DFT results

Formula & Symmetry & System & Theory & Remark & Result & measured \\
\hline
intermetallic TiNiAl$_{2}$ & P3m1, No. 156 & - & DFT-r2SCAN & - & cell parameter a 2.799 Å; c 8.488 Å; mass density 4.628 g/cc; mean NN distance 2.578 Å; shortest nearest-neighbor distance 2.447 Å & - \\
intermetallic In$_{5}$Sn$_{2}$Bi$_{4}$ & P2/m, No. 10 & - & DFT-PBEsol & - & cell parameter a 8.345 Å; cell length b 3.356 Å; c 10.97 Å & - \\
chalcopyrite CuInS2 & I-42d & Te substituting for In, 1 in 8 & DFT-r2SCAN & - & cell parameter a 5.547 Å; c 11.17 Å; mean distance between the dopant and its 4 nearest neighbours 2.747 Å; volume change per atom 1.285 % & - \\
HfZrS$_{3}$Te & P2/m, No. 10 & Sb$_{Hf}$ defect (4-fold site), 1 in 4 & r²SCAN+D3(BJ) & - & cell parameter a 6.524 Å; cell length b 3.734 Å; c 12.59 Å; mean distance between the dopant and its 4 nearest neighbours 2.647 Å; volume change per atom 1.888 % & - \\
Sr$_{2}$Si (distrontium silicide) & Pnma, No. 62 & - & DFT-PBEsol & - & cell parameter a 7.970 Å; cell length b 5.092 Å; c 9.486 Å; mass density 3.508 g/cc; mean NN distance 3.167 Å; shortest nearest-neighbor distance 3.135 Å & a = 8.11, b = 5.15, c = 9.54 Å (diffraction, on the paper's own axes) \\
CuNO3 & R-3c & Ag substituting for Cu, 1 in 8 & DFT-r2SCAN & - & cell parameter a 4.733 Å; c 15.93 Å; mean distance between the dopant and its 6 nearest neighbours 2.382 Å; volume change per atom 4.214 % & - \\
Si (silicon) & P2$_{1}$/m, No. 11 & P$_{Si}$ defect (site 6 of 9), 1 in 36 & DFT-r2SCAN & - & cell parameter a 6.597 Å; cell length b 3.871 Å; c 14.69 Å; mean distance between the dopant and its 4 nearest neighbours 2.348 Å; volume change per atom -0.557 % & - \\
Cu2HgSnTe4 & I-42m, No. 121 & Li substituting for Hg (Li_Hg), sublattice concentration 1/5 & DFT-r2SCAN & - & cell parameter a 6.233 Å; c 12.34 Å; mean distance between the dopant and its 4 nearest neighbours 2.745 Å; volume change per atom -1.204 % & - \\
TiP2O6F2 & P-3 & Ge substituting for P, 1 in 6 & r²SCAN+D3(BJ) & - & cell parameter a 5.294 Å; c 5.883 Å; mean distance between the dopant and its 4 nearest neighbours 1.717 Å; volume change per atom 1.111 % & - \\
MnFeCo2Ni4 & P4/mmm & Al substituting for Co (next to 4 Mn and 8 Ni), 1 in 8 & DFT-r2SCAN & - & cell parameter a 3.574 Å; c 7.011 Å; mean distance between the dopant and its 12 nearest neighbours 2.550 Å; volume change per atom 0.651 % & - \\
MgGe$_{2}$I$_{6}$ & P-1, No. 2 & - & r²SCAN+rVV10 & - & cell parameter a 4.198 Å; cell length b 8.467 Å; c 9.436 Å & - \\
intermetallic Ba$_{2}$Mg$_{6}$Ga$_{3}$ & P31m, No. 157 & Si$_{Ga}$ defect, 1 in 9 & DFT-r2SCAN & - & cell parameter a 8.639 Å; c 4.651 Å; mean distance between the dopant and its 5 nearest neighbours 2.798 Å; volume change per atom -0.779 % & - \\
Sr3GeO & Pnma & - & DFT-r2SCAN & - & cell parameter a 7.156 Å; cell length b 10.11 Å; c 7.131 Å & a = 7.15, b = 10.1, c = 7.13 Å (X-ray diffraction, on the paper's own axes) \\
BeP$_{2}$ (beryllium diphosphide) & C2/c, No. 15 & Rh$_{P}$ defect (site 1 of 5), 1 in 16 & DFT-HSE06 & - & cell parameter a 10.03 Å; cell length b 10.00 Å; c 7.900 Å; mean distance between the dopant and its 4 nearest neighbours 2.227 Å; volume change per atom -0.030 % & - \\
MgHf2Zr & P4mm & Zn substituting for Mg, 1 in 9 & DFT-r2SCAN & doubtful: the k-mesh, or the interpolation on it, may be too coarse & cell parameter a 3.130 Å; c 9.103 Å; mean distance between the dopant and its 12 nearest neighbours 3.157 Å & - \\
ZrMoSeTe$_{3}$ & P3m1, No. 156 & - & r²SCAN+rVV10 & - & cell parameter a 3.677 Å; c 13.83 Å & - \\